{"formula": "titanium molybdenum nitride (TiMoN2)", "sg": "Cc", "case": "-0.75% equibiaxial strain in (100)", "xc": "GGA-PBEsol", "density of states within about 0.4 eV of the Fermi level [states/eV per atom]": 0.400, "energy relative to the unstrained cell [meV/atom]": 2.483, "mean in-plane stress, positive in tension [GPa]": -4.926}
{"formula": "intermetallic BaIn2", "sg": "P4/nmm", "case": "[110] axis strained uniaxially by -4.5%", "xc": "PET-OMAD-S (machine-learned potential)", "energy relative to the unstrained cell [meV/atom]": 9.942, "uniaxial stress, positive in tension [GPa]": -2.264}
{"formula": "Ca2AsCl", "sg": "P3m1", "case": "+3% biaxial strain in the (0001) plane", "xc": "GGA-PBEsol", "computed band gap [eV]": 1.80}
{"formula": "bcc W", "xc": "GGA-PBE", "density of states within about 0.2 eV of the Fermi level [states/eV per atom]": 0.446, "mean Fermi velocity [10⁵ m/s]": 7.988, "shear modulus (Hill average) [GPa]": 151.2, "Young's modulus (Hill average) [GPa]": 390.9, "elastic constant C11 [GPa]": 528.1, "elastic constant C12 [GPa]": 207.1, "observed": "shear modulus 150 GPa (approximate), Young's modulus 411 GPa (fiber), C11 501 GPa (bcc), C12 199 GPa (single crystal, 298 K)"}
{"formula": "WSTe", "case": "2D sheet", "xc": "WC", "remark": "doubtful", "electron affinity [eV]": 3.08}
{"formula": "indium gallium selenide (In5GaSe6)", "case": "2D sheet, biaxial in-plane strain ε = +3%", "xc": "PBE+rVV10L", "electron affinity [eV]": 4.63}
{"formula": "HfSiO4", "sg": "P-6m2", "case": "-4.5% biaxial strain in the (0001) plane", "xc": "PET-OMAD-S (machine-learned potential)", "volume [Å³ per atom]": 22.0, "observed": "unstrained HfSiO4 (I41/amd): volume 10.73 Å³/atom (diffraction)"}
{"formula": "LiAsO2", "sg": "P4mm", "case": "in the LiSbO2 lattice", "xc": "r²SCAN", "computed smallest direct gap [eV]": 1.979}
{"formula": "Hf3Mo3C2N4", "sg": "P3m1", "case": "+0.75% equibiaxial strain in (11-20)", "xc": "LDA", "density of states within about 0.4 eV of the Fermi level [states/eV per atom]": 0.407, "energy relative to the unstrained cell [meV/atom]": 2.465, "mean in-plane stress, positive in tension [GPa]": 5.006}
{"formula": "MnGeO4", "sg": "Cmmm", "xc": "GGA-PBEsol", "remark": "not the ground state", "computed band gap [eV]": 0.00}
{"formula": "lanthanum zirconium oxide (La4Zr3O12)", "sg": "R-3", "case": "+1.5% shear deformation between [11-20] and [0001]", "xc": "GGA-PBEsol", "mean distance to the nearest neighbour [Å]": 2.137, "shortest distance from La to its first shell of neighbours [Å]": 2.387, "longest distance from La to its first shell of neighbours [Å]": 2.551}
{"formula": "yttrium indium nitride (YInN2)", "sg": "P4/mmm", "xc": "r²SCAN", "density [g/cm³]": 6.979, "mean distance to the nearest neighbour [Å]": 2.396, "lattice constant a [Å]": 3.392, "lattice constant c [Å]": 4.792, "mean distance from the Y site to its 6 nearest neighbours [Å]": 2.398}
{"formula": "ordered Cd0.75Hg0.25S0.75Se0.25", "sg": "P3m1", "xc": "GGA-PBEsol", "volume [Å³ per atom]": 25.7}
{"formula": "intermetallic PtCo6CuAl8", "sg": "Pmmm", "xc": "GGA-PBE", "remark": "doubtful: it includes the strain energy of another functional's geometry", "formation energy [eV per atom]": -0.56}
{"formula": "silver lead nickel oxide (Ag2Pb2Ni3O6)", "sg": "P-31m", "xc": "PBE+U", "magnetic moment [μB per atom]": 0.00}
{"formula": "BaSO3", "sg": "P21/m", "xc": "GGA-PBEsol", "volume [Å³ per atom]": 16.0}
{"formula": "CoSe", "sg": "P63/mmc", "case": "at 4 GPa", "xc": "vdW-DF-C09", "density of states within about 0.2 eV of the Fermi level [states/eV per atom]": 0.993, "mean Fermi velocity [10⁵ m/s]": 3.095}
{"formula": "ordered Ta0.5Nb0.5As", "sg": "Imm2", "xc": "rSCAN", "volume [Å³ per atom]": 17.4}
{"formula": "ordered CuMnP0.25As0.75", "sg": "Amm2", "case": "-1% equibiaxial strain in (001)", "xc": "GGA-PBEsol", "remark": "not the ground state", "density of states within about 0.4 eV of the Fermi level [states/eV per atom]": 0.676, "spin polarisation near the Fermi level [%]": -13.64, "largest spin moment on one atom [μB]": 2.624, "energy relative to the unstrained cell [meV/atom]": 1.556}
{"formula": "theta-Al2O3", "sg": "C2/m", "case": "[001] axis strained uniaxially by -1%", "xc": "HSE06@PBE", "computed band gap [eV]": 6.55, "observed": "unstrained Al2O3 (θ, C2/m): band gap 7.4 eV"}
{"formula": "WSbI", "sg": "P-6m2", "xc": "LDA (VWN)", "density of states within about 0.2 eV of the Fermi level [states/eV per atom]": 0.933}
{"formula": "CaF2", "sg": "Fm-3m", "case": "+1% biaxial strain in the (001) plane", "xc": "GGA-PBEsol", "electron effective mass [electron masses]": 0.54}
{"formula": "intermetallic RhCuAl", "sg": "Fmmm", "xc": "GGA-PBE", "remark": "doubtful", "density of states within about 0.2 eV of the Fermi level [states/eV per atom]": 0.615}
{"formula": "SiGe", "sg": "Pmna", "case": "+1.5% shear strain between [100] and [010]", "xc": "PW91", "remark": "without LO-TO splitting", "highest zone-center phonon [cm⁻¹]": 476, "observed": "Si0.5Ge0.5 (diamond-type random alloy, Fd-3m): highest zone-centre phonon 490 cm⁻¹ (film, 300 K, Raman scattering)"}
{"formula": "pyrochlore Lu2Hf2O7", "xc": "r²SCAN+rVV10", "Poisson's ratio (Hill average)": 0.270, "longitudinal speed of sound in a polycrystal [km/s]": 5.788, "transverse speed of sound in a polycrystal [km/s]": 3.251, "elastic Debye temperature [K]": 463.6}
{"formula": "Li6NbAsO8", "sg": "P2", "case": "+2% uniaxial strain along [010]", "xc": "GLLB-SC", "computed band gap [eV]": 5.66}
{"formula": "TeSe", "sg": "P3221", "case": "-0.8% equibiaxial strain in (0001)", "xc": "PET-OMat-S+D3(BJ) (machine-learned potential)", "volume [Å³ per atom]": 28.0}
{"formula": "lutetium tungsten arsenide (LuWAs3)", "sg": "R-3c", "xc": "LDA", "density of states within about 0.2 eV of the Fermi level [states/eV per atom]": 0.633}
{"formula": "ordered Mg0.25Hg0.75S0.5Se0.5", "sg": "Cm", "xc": "GGA-PBEsol", "mean distance from the Hg site to its 4 nearest neighbours [Å]": 2.598}
{"formula": "ordered In0.25Ga0.25Al0.5N", "sg": "P-42m", "case": "[100] axis strained uniaxially by -2%", "xc": "HSE06@PBE", "computed band gap [eV]": 2.89}
{"formula": "ordered W0.5Mo0.5O3", "sg": "P4/mmm", "case": "P = 10 GPa", "xc": "GGA-PBEsol", "remark": "doubtful", "density of states within about 0.2 eV of the Fermi level [states/eV per atom]": 0.081}
{"formula": "ordered Hf0.5Zr0.5O2", "sg": "P-4m2", "case": "[001] axis strained uniaxially by +2%", "xc": "r²SCAN", "computed band gap [eV]": 4.86}